Simulation summary

Experimentally, P4O10 (R3c) has a = 10.29, c = 13.35 Å. With r2SCAN+D3, we obtain for H-form phosphoric anhydride an a-axis lattice constant of 9.974 Å and a unit-cell edge length c of 13.412 Å.

Experiment gives TmFeO3 (Pnma) a = 5.576, b = 7.584, c = 5.251 Å (diffraction, on the paper's own axes). Calculations on orthorhombic thulium orthoferrite with PBE0 yield an a-axis lattice constant of 5.542 Å, a cell length b of 7.564 Å and a unit-cell edge length c of 5.205 Å.